First-principles data

Task: estimate the r2SCAN result for CsRbPb2Br6 (Pmn21).
Answer: average distance from Rb to its 9 nearest neighbors 3.667 Å

Q: What does TM give for AgZn2InS4 (I-42m)?
A: The conduction-band effective mass is 0.15 m0.

Q: What does PET-OMAD-S (machine-learned potential) give for Ca<sub>2</sub>NH (R-3m, rhombohedral)?
A: The volume per atom is 16 Å³ per atom.
Experimentally, Ca2NH (Fd-3m) has a volume of 16.28 Å³/atom (293 K, diffraction).

Task: estimate the PET-OMat-S (machine-learned potential) result for IrN<sub>2</sub> (P2<sub>1</sub>/c, monoclinic) (+1.5% uniaxial strain along [100]).
Answer: strain energy 4.155 meV/atom and applied uniaxial stress (σ > 0 for tension) 9.298 GPa

Q: What does PBEsol give for ScCu<sub>4</sub>Zn (F-43m, cubic)?
A: The ν<sub>VRH</sub> is 0.310, the longitudinal wave velocity of the polycrystalline aggregate is 5.271 km s⁻¹, the aggregate shear-wave velocity V<sub>S</sub> is 2.764 km s⁻¹ and the elastic-constant Debye temperature T<sub>D</sub> is 388.5 K.

Q: What does AM05 give for NaNbO<sub>3</sub> (P4mm, tetragonal)?
A: The E<sub>f</sub> is -2.5 eV/atom.
In experiments on NaNbO3 (Pbcm), the formation enthalpy is -1315.9 kJ/mol (298 K).

Task: estimate the r2SCAN result for K<sub>4</sub>GaI<sub>5</sub> (I4, tetragonal) (on the lattice of Rb4GaI5) (remark: without LO-TO splitting).
Answer: maximum zone-center phonon frequency (no LO-TO splitting) 102 cm^-1

Task: estimate the r2SCAN result for BaLa<sub>2</sub>Cu (P4mm, tetragonal).
Answer: E<sub>f</sub> 0.0 eV/atom

Task: estimate the LDA result for SrPbCu<sub>2</sub>Sb<sub>2</sub> (P-3m1, trigonal) (remark: doubtful: it includes the strain energy of another functional's geometry).
Answer: E<sub>f</sub> -0.3 eV/atom

Q: What does HSE06 give for VTe<sub>2</sub> (P-6m2, hexagonal)?
A: The maximum spin magnetic moment on a single atom is 1.497 μB.

Q: What does HSE06 give for BaLa<sub>2</sub>Zn<sub>2</sub> (Cmmm, orthorhombic)?
A: The E<sub>f</sub> is -0.1 eV/atom.

Task: estimate the r2SCAN result for Ti<sub>2</sub>Ge<sub>2</sub>O<sub>7</sub> (C2/m, monoclinic) (on the lattice of Ti2Si2O7) (remark: doubtful: it relaxed to a cell whose proportions differ from the given one's by over 8%).
Answer: total magnetic moment per atom 0.2 μB/atom

Task: estimate the PBEsol+D3 result for CaInLaGa (F-43m, cubic).
Answer: volume per atom 26 Å³ per atom

Q: What does PBEsol give for BeZnS<sub>2</sub> (I-42d, tetragonal)?
A: The directional harmonic mean hole mass ⟨1/m<sub>h</sub>*⟩⁻¹ is 0.592 m0, the arithmetic mean of the Voigt and Reuss shear moduli is 47.95 GPa, the isotropic Young's modulus in the Voigt–Reuss–Hill (VRH) scheme is 121.7 GPa, the elastic constant C<sub>11</sub> is 132.7 GPa and the elastic constant C<sub>12</sub> is 67.00 GPa.

Task: estimate the HSE06 result for La<sub>2</sub>InCd (P4/mmm, tetragonal) (remark: without LO-TO splitting).
Answer: maximum zone-center phonon frequency (no LO-TO splitting) 104 cm^-1

Task: estimate the N12 result for MoSbBi (I4/mmm, tetragonal) (+1% biaxial strain in the (001) plane).
Answer: DOS within ~0.2 eV of E<sub>F</sub> 0.582 states/eV per atom

Task: estimate the r2SCAN result for InScGaB2N5 (Cm).
Answer: density 5.323 g/cm³, average nearest-neighbor distance ⟨d<sub>NN</sub>⟩ 1.732 Å, a 15.16 Å, cell parameter along the b axis 3.002 Å, unit-cell edge length c 4.566 Å and β (conventional cell) 105.3 deg

Task: estimate the OFR2 result for CuPd3 (I4/mmm).
Answer: volume per atom 14 Å³ per atom

Task: estimate the PET-OMAD-S (machine-learned potential) result for Li<sub>2</sub>Al (C2/m, monoclinic).
Answer: volume per atom 17 Å³ per atom

Q: What does r2SCAN give for Ba2NiCuAs2 (P-6m2) (remark: doubtful)?
A: The bulk resistivity at room temperature is 34 μΩ-cm.

Task: estimate the r2SCAN+D4 result for NaZnCdAlSe3S (P1).
Answer: conduction-band effective mass 0.19 m0

Q: What does PBEsol give for ScYInGa (P4mm, tetragonal)?
A: The elastic constant C<sub>13</sub> is 66.17 GPa, the elastic constant C<sub>33</sub> is 85.14 GPa, the elastic constant C<sub>44</sub> is 54.58 GPa, the Drude plasma energy ħω_p averaged over directions is 3.672 eV, the intraband plasma frequency ω<sub>p</sub> (E ∥ ab) is 3.733 eV and the intraband plasma frequency ω<sub>p</sub> (E ∥ c) is 3.547 eV.

Q: What does r2SCAN give for Sc<sub>2</sub>ZrIn (Pmmm, orthorhombic) (remark: doubtful: the average over energy may be far from the value at the Fermi level itself, and can even change the other way)?
A: The DOS within ~0.2 eV of E<sub>F</sub> is 1.063 states/eV per atom.

Task: estimate the r2SCAN result for Pd4AuIn (C2/m) (remark: without LO-TO splitting).
Answer: maximum zone-center phonon frequency (no LO-TO splitting) 193 cm^-1

Task: estimate the HSE06 result for NbRu (Cmcm, orthorhombic).
Answer: DOS within ~0.2 eV of E<sub>F</sub> 0.551 states/eV per atom and average Fermi velocity 4.896 10⁵ m/s

Task: estimate the rVV10 result for CuZnSb (Cmcm, orthorhombic).
Answer: computed band gap E<sub>g</sub> 0.0 eV

Q: What does r2SCAN give for AgCuMgSnTe<sub>4</sub> (I-4, tetragonal) (+2% uniaxial strain along [001])?
A: The volume per atom is 32 Å³ per atom.

Q: What does SG4 give for HfTa2NbC4 (Pmmm)?
A: The DOS within ~0.2 eV of E<sub>F</sub> is 0.308 states/eV per atom.

Q: What does r2SCAN give for Cd2ZnS2Te (P3m1)?
A: The a is 4.182 Å, the unit-cell edge length c is 10.46 Å, the density is 5.051 g/cm³ and the average nearest-neighbor distance ⟨d<sub>NN</sub>⟩ is 2.532 Å.

Task: estimate the B3PW91 result for Rb2GeF4Br2 (I4/mmm) (+1.5% biaxial strain in the (100) plane).
Answer: computed E<sub>g</sub>^dir 5.773 eV

Task: estimate the r2SCAN0 result for BaMo<sub>2</sub>O<sub>4</sub> (Imma, orthorhombic) (remark: doubtful: it relaxed to a cell whose proportions differ from the given one's by over 8%).
Answer: total magnetic moment per atom 0.0 μB/atom

Task: estimate the r2SCAN result for ordered Mo<sub>2.5</sub>W<sub>0.5</sub>Co (P-4m2, tetragonal).
Answer: DOS within ~0.4 eV of E<sub>F</sub> 0.811 states/eV per atom, spin polarization ratio near the Fermi energy -19.97 %, maximum phonon frequency at Γ (simulation cell) 287.8 cm^-1, maximum spin magnetic moment on a single atom 1.683 μB and enthalpy of mixing ΔH<sub>mix</sub> from the Pm-3n end members Mo<sub>3</sub>Co and W<sub>3</sub>Co -1.68 meV/atom